ordered CdSe0.5Te0.5 (P3m1) / DFT-PBEsol (remark: without LO-TO splitting) / ω_max(Γ): 176 cm⁻¹
SiC (P6_3/mmc), +1% [11-20] uniaxial strain / non-SCC DFTB (tight binding) (remark: without LO-TO splitting) / ω_max(Γ): 1109 cm⁻¹ [lab value: unstrained SiC (3-layer polytype, F-43m): highest zone-centre phonon 795 cm⁻¹ (Raman)]
cassiterite (SnO2), under 8 GPa pressure / DFT-PBE (remark: without LO-TO splitting) / ω_max(Γ): 747 cm⁻¹ [lab value: SnO2 (rutile (cassiterite), P42/mnm) at ambient pressure: highest zone-centre phonon 773 cm⁻¹ (Raman)]
As2S3 (C2/m) / PET-MAD-S 1.6+D3(BJ) (machine-learned potential) (remark: doubtful: it relaxed to a cell whose proportions differ from the given one's by over 8%; without LO-TO splitting) / ω_max(Γ): 380 cm⁻¹
Co2Ni3Si10 (Immm) / SevenNet-l3i5 (machine-learned potential) (remark: without LO-TO splitting) / ω_max(Γ): 418 cm⁻¹
InSb-I / DFT-r2SCAN (remark: without LO-TO splitting) / ω_max(Γ): 173 cm⁻¹ [lab value: highest zone-centre phonon 179.5 cm⁻¹ (300 K, THz-TDS and far-FTIR reflectivity)]
NiAl2 (P-3m1), -2.4% [0001] uniaxial strain / PET-MAD-S 1.6 (machine-learned potential) (remark: without LO-TO splitting) / ω_max(Γ): 393 cm⁻¹
InGaPSb (R3m), under biaxial strain of +0.75% in the (0001) plane / MACE-MPA-0 (machine-learned potential) (remark: without LO-TO splitting) / ω_max(Γ): 316 cm⁻¹
cubic AlP, under biaxial strain of -1.2% in the (110) plane / DFT-PBE (remark: without LO-TO splitting) / ω_max(Γ): 439 cm⁻¹ [lab value: unstrained AlP (F-43m): zone-centre TO phonon 54.6 meV (300 K)]
Ga2AlAs2Sb (P3m1), +0.5% [11-20] uniaxial strain / DFT-r2SCAN (remark: without LO-TO splitting) / ω_max(Γ): 335 cm⁻¹
ScAl3O6 (R3) / DFT-PBE (remark: without LO-TO splitting) / ω_max(Γ): 693 cm⁻¹
RuNi3Ge4 (Pm) / SevenNet-0 (machine-learned potential) (remark: doubtful: it relaxed to a cell whose proportions differ from the given one's by over 8%; without LO-TO splitting) / ω_max(Γ): 240 cm⁻¹
wurtzite NiO, keeping the ZnO lattice / PET-OMat-S (machine-learned potential) (remark: without LO-TO splitting) / ω_max(Γ): 428 cm⁻¹ [lab value: unstrained NiO (R-3m): highest zone-centre phonon 398.6 cm⁻¹ (295 K, infrared reflectivity)]
HfTaC2 (P4/mmm) / PET-OMAD-S (machine-learned potential) (remark: without LO-TO splitting) / ω_max(Γ): 633 cm⁻¹
Sc2AlN3 (P-3m1), +2% [1-100] uniaxial strain / DFT-PBEsol (remark: without LO-TO splitting) / ω_max(Γ): 691 cm⁻¹
Ta3SbO10 (Pm) / MACE-MPA-0+D3(BJ) (machine-learned potential) (remark: without LO-TO splitting) / ω_max(Γ): 920 cm⁻¹
TiMo2Al (Fm-3m) / MACE-MPA-0 (machine-learned potential) (remark: without LO-TO splitting) / ω_max(Γ): 276 cm⁻¹
NbWS3Se (P3m1) / PBE+D3(BJ) (remark: without LO-TO splitting) / ω_max(Γ): 410 cm⁻¹
Ba3HfZrO7 (I4mm) / MACE-MPA-0 (machine-learned potential) (remark: without LO-TO splitting) / ω_max(Γ): 680 cm⁻¹
hexagonal close-packed Mg, under biaxial strain of +3% in the (10-10) plane / MEAM (force field) (remark: without LO-TO splitting) / ω_max(Γ): 220 cm⁻¹ [lab value: unstrained Mg (hcp, P63/mmc): highest zone-centre phonon 7.23 THz (290 K, Γ3+ mode, from force-constant fit to measured phonon data)]
ZnGeN2 (R3m), under biaxial strain of +0.8% in the (0001) plane / PW91 (remark: without LO-TO splitting) / ω_max(Γ): 725 cm⁻¹ [lab value: unstrained ZnGeN2 (Pna21): highest zone-centre phonon 785.9 cm⁻¹ (single crystal, polarized micro-Raman)]
Fe3Co4Pt5 (Pmmm) / MACE-MPA-0 (machine-learned potential) (remark: without LO-TO splitting) / ω_max(Γ): 218 cm⁻¹
ordered AlAs0.5Sb0.5 (P-4m2), under biaxial strain of +1% in the (001) plane / DFT-PBEsol (remark: without LO-TO splitting) / ω_max(Γ): 350 cm⁻¹
SnZnSe2 (P4mm), keeping the SnZnS2 lattice / vdW-DF-cx (remark: without LO-TO splitting) / ω_max(Γ): 248 cm⁻¹
TiNbSi2 (P4/mmm) / DFT-PBE (remark: without LO-TO splitting) / ω_max(Γ): 383 cm⁻¹
ZnHgSTe (Pmm2), +1.5% shear strain between [100] and [001] / Stillinger-Weber (force field) (remark: without LO-TO splitting) / ω_max(Γ): 419 cm⁻¹
LaScAl2O6 (P2_1/c) / DFT-PBE (remark: without LO-TO splitting) / ω_max(Γ): 803 cm⁻¹
Ca2Sc2CAs2 (P-6m2), +2.4% [0001] uniaxial strain / PET-MAD-S 1.6 (machine-learned potential) (remark: without LO-TO splitting) / ω_max(Γ): 389 cm⁻¹
MgCu2SnSe4 (C2/m) / PET-OMAD-S (machine-learned potential) (remark: doubtful: it relaxed to a cell whose proportions differ from the given one's by over 8%; without LO-TO splitting) / ω_max(Γ): 224 cm⁻¹
ordered Cd0.5Hg0.5Te (P3m1), under 4 GPa pressure / DFT-r2SCAN (remark: without LO-TO splitting) / ω_max(Γ): 162 cm⁻¹
SnSi4Ge5 (I-4m2), -2.4% biaxial strain in the (001) plane / GFN1-xTB (tight binding) (remark: without LO-TO splitting) / ω_max(Γ): 359 cm⁻¹
rock-salt HfN / DFT-PBE (remark: without LO-TO splitting) / ω_max(Γ): 486 cm⁻¹